| Formula | Theory | V/N [Å^3/atom] | measured |
|---|---|---|---|
| lorándite TlAsS<sub>2</sub> | rev-vdW-DF2 | 26.1 | volume 25.86 Å³/atom (diffraction) |